InGa2Te2Se (Cm), -3% biaxial strain in the (001) plane / r²SCAN+D3(BJ) / atomic volume: 30.2 A^3/atom
SnGe2SiO8 (Immm, No. 71) / LDA / atomic volume: 9.4 A^3/atom
CS2 (R-3c, No. 167), pressure: 2 GPa / LDA / atomic volume: 19.7 A^3/atom
SrTiN2 (P4/nmm) / PBEsol / atomic volume: 14.2 A^3/atom
GeSi2 (Fddd, No. 70) / AM05 / atomic volume: 15.8 A^3/atom
Ta3Mo5 (P4/mmm, No. 123) / AM05 / atomic volume: 16.0 A^3/atom
Zr4PtAg (P4/mmm, No. 123) / r2SCAN / atomic volume: 20.7 A^3/atom
Eu3MgSe2Te2 (R3m, No. 160) / r2SCAN / atomic volume: 29.5 A^3/atom
fluorite-type CoSi2 (Fm-3m), -3% uniaxial strain along [111] / LAK / atomic volume: 12.5 A^3/atom [observed: unstrained CoSi2 (Fm-3m): volume 12.87 Å³/atom (diffraction)]
CoPSe (Pmn21) / PBEsol / atomic volume: 14.4 A^3/atom
NaLiS (P4/nmm) / LAK / atomic volume: 17.3 A^3/atom
Pt2CuAl (I4/mmm, No. 139) / r2SCAN / atomic volume: 13.8 A^3/atom
Al2Se3 (Imm2, No. 44) / r2SCAN / atomic volume: 25.3 A^3/atom [observed: Al2Se3 (Cc): volume 24.63 Å³/atom (diffraction)]
β-PbO2, biaxially strained by +1% in the (110) plane / LDA / atomic volume: 13.5 A^3/atom [observed: unstrained PbO2 (P42/mnm): volume 13.88 Å³/atom (diffraction)]
Ta2NbMn3Co3Ga3 (Imm2, No. 44) / SG4 / atomic volume: 12.7 A^3/atom
K2PtF4Cl2 (I4/mmm, No. 139) / r²SCAN-L / atomic volume: 18.8 A^3/atom
TaMo2N (Cmmm, No. 65) / r2SCAN / atomic volume: 13.8 A^3/atom
CsScSe2 (R3m, No. 160) / HSE06 / atomic volume: 29.3 A^3/atom
TaNbRu4Co2 (I4/mmm, No. 139) / PBEsol / atomic volume: 13.4 A^3/atom
Ba4Hf3ZrO12 (P4/mmm, No. 123) / PBEsol / atomic volume: 14.4 A^3/atom
CaNi2Al (R-3m, No. 166) / r2SCAN / atomic volume: 18.1 A^3/atom
BeHgZnS3 (Imm2, No. 44), biaxially strained by +1.5% in the (100) plane / r2SCAN / atomic volume: 19.9 A^3/atom
AlInW2O8 (P-3m1) / PBEsol / atomic volume: 16.2 A^3/atom
MgAl4 (I4/m) / LDA / atomic volume: 16.8 A^3/atom